NaN3 (C2/m): theory against experiment

Bulk modulus: calculated: HSE06 24 GPa; r2SCAN+rVV10 30 GPa; r2SCAN 26 GPa | measured: 17.56 GPa (equation of state)